Q: What does PBE give for FeSi-type rhenium monosilicide?
A: The calculated band gap is 0.0 eV.
In experiments on ReSi (P213), the band gap is 0 eV (FeSi type, a metal, no gap).

Q: What does HSEsol give for a (001) slab of rock-salt ytterbium monosulfide [No. 225] (d_slab = 8.5 Å) (remark: 4f levels left out)?
A: The calculated band gap is 3.0 eV.
Experiment gives bulk YbS (Fm-3m) a band gap of 1.0 eV (approximate value).

Task: estimate the RPBE result for the (001) surface of NiFe [Cccm] (3.7 Å film).
Answer: calculated band gap 0.0 eV

Q: What does HSE06 give for a (111) slab of diamond cubic silicon (H-capped slab of thickness 15.8 Å)?
A: The calculated band gap is 1.6 eV.
When bulk Si (Fd-3m) is measured, the band gap is 1.1 eV (bulk).

Q: What does HSEsol give for SnGeSb2Te5 [No. 8]?
A: The calculated band gap is 0.0 eV.

Q: What does HSE03 give for a sheet of CrSBr [Pmmn] (1 layer)?
A: The calculated band gap is 1.8 eV.
In experiments on CrSBr (Pmmn), the optical gap is 1.33 eV (film, 1 layer, 4 K, micro-photoluminescence).

Q: What does HSE06@PBE give for a (010) slab of Pb2STe [No. 12] (d_slab = 11.0 Å) (remark: doubtful: the step to a band edge, which was taken from another method's bands, may not hold here)?
A: The calculated band gap is 0.6 eV.

Q: What does r2SCAN give for Ta3NbN4 [No. 5]?
A: The calculated band gap is 0.6 eV.

Task: estimate the LDA result for the (10-10) surface of wurtzite SiGe [P63mc] (10.2 Å film, hydrogen-capped).
Answer: calculated band gap 0.8 eV
In experiments on Si0.5Ge0.5 (alloy, amorphous), the optical gap is 1.45 eV (film, hydrogenated a-Si,Ge:H, about 50 at.% Ge, glow discharge, Tauc plot).

Q: What does vdW-DF give for SrZn2N2 [P2/m]?
A: The calculated band gap is 0.0 eV.
In experiments on SrZn2N2 (P-3m1), the band gap is 1.6 eV (powder).

Q: What does WC+SOC give for a (010) slab of Nb2AsP [No. 44] (d_slab = 6.8 Å)?
A: The calculated band gap is 0.0 eV.

Q: What does HSE03 give for hexagonal tungsten trioxide [No. 191]?
A: The calculated band gap is 1.5 eV.
Experimentally, WO3 (P6/mmm) has a band gap of 2.81 eV (nanostructure, UV-vis diffuse reflectance).